Simulation summary

NaRuAlH6 in F-43m / r²SCAN / cell volume per atom: 7.7 Å³/atom
Ba3Sr2LaTi6H6O12 in P-6m2 / r²SCAN / cell volume per atom: 12.8 Å³/atom
CrMn2SiC in Cmcm / GGA-PBEsol / cell volume per atom: 10.1 Å³/atom
CuMgFeO3 in C2/m / r²SCAN+U / cell volume per atom: 10.7 Å³/atom
BiFeO3 in P213 / r²SCAN+U / cell volume per atom: 13.3 Å³/atom; vs experimental value: BiFeO3 (R3c): volume = 12.47 Å³/atom (295 K, diffraction)
Sr2Ca2MnFeNb2O11F in Cc / r²SCAN / cell volume per atom: 12.5 Å³/atom
NiPdSi in P4/nmm / r²SCAN / cell volume per atom: 13.7 Å³/atom
Sn5Ge4 in P-3 / r²SCAN / cell volume per atom: 29.6 Å³/atom